Calculated properties

According to DFT (PBEsol), Rb2NaGaI4 (P2/m) (at 2 GPa) has a V/N of 36 A^3/atom.
According to DFT (r2SCAN), WRu3 (Pmm2) has a V/N of 14 A^3/atom.
According to HSE12s, LaRuIrB2 (I-4m2) has a V/N of 16 A^3/atom.
According to DFT (r2SCAN), Ir2Ru (Immm) has a V/N of 14 A^3/atom.
At the DFT (r2SCAN) level, Sc2HgAl (P4/mmm) shows a V/N of 20 A^3/atom.
At the HSE12+SOC level, AlB2-type zirconium diboride shows a V/N of 10 A^3/atom. In the lab, ZrB2 (P6/mmm) shows a volume of 10.18 Å³/atom (diffraction).
At the DFT (PBEsol) level, MgRh2PdB (P4/mmm) shows a V/N of 14 A^3/atom.
According to AM05, BiSbO4 (Cmc21) has a V/N of 13 A^3/atom. In experiments on BiSbO4 (C2/c), the volume is 12.86 Å³/atom (293 K, diffraction).
At the DFT (r2SCAN) level, BaSrMgAs2 (Cmc21) shows a V/N of 31 A^3/atom.
According to hybrid DFT (HSE06), MgHfZrPd (P4mm) has a V/N of 20 A^3/atom.
At the DFT (LDA) level, ordered Mg0.5Zn0.5Se (P-4m2) (at 4 GPa) shows a V/N of 23 A^3/atom.
At the r2SCAN-L level, MgRuO4 (Pnc2) (+1.6% biaxial strain in the (001) plane) shows a V/N of 11 A^3/atom.
According to r2SCAN+D3(BJ), Ga3BP4 (Amm2) has a V/N of 18 A^3/atom.
At the GFN1-xTB (tight binding) level, zirconium trisulfide (P21/m) (-3% uniaxial strain along [010]) (remark: doubtful: it relaxed to a cell whose proportions differ from the given one's by over 8%) shows a V/N of 19 A^3/atom.
At the DFT (r2SCAN) level, LaGe5 (Immm) shows a V/N of 21 A^3/atom.
According to DFT (r2SCAN), In3BiSb4O12 (P1) has a V/N of 18 A^3/atom.
According to hybrid DFT (HSE06), LaZn2GaAl (Imm2) has a V/N of 20 A^3/atom.
At the PET-MAD-S 1.6+D3(BJ) (machine-learned potential) level, TaNO (I41md) (-1.5% biaxial strain in the (001) plane) shows a V/N of 13 A^3/atom. Experiment gives unstrained TaNO (P21/c) a volume of 10.76 Å³/atom (diffraction).
At the DFT (PBEsol) level, Co2Al2Si (P-3m1) shows a V/N of 13 A^3/atom.
According to DFT (PBEsol), Cd2Mg5S7 (R3m) has a V/N of 23 A^3/atom.
According to DFT (PBEsol), zinc blende cadmium sulphide (F-43m) (-1% uniaxial strain along [110]) has a V/N of 25 A^3/atom. In experiments on unstrained CdS (F-43m), the volume is 24.81 Å³/atom (diffraction).
According to DFT (r2SCAN), In4GaPSb4 (R3m) has a V/N of 32 A^3/atom.
According to hybrid DFT (HSE06), B2 RhGa has a V/N of 13 A^3/atom. When it is measured, the volume is 13.55 Å³/atom (diffraction).
At the hybrid DFT (HSE06) level, Cd6SeS3Te2 (C2) shows a V/N of 29 A^3/atom.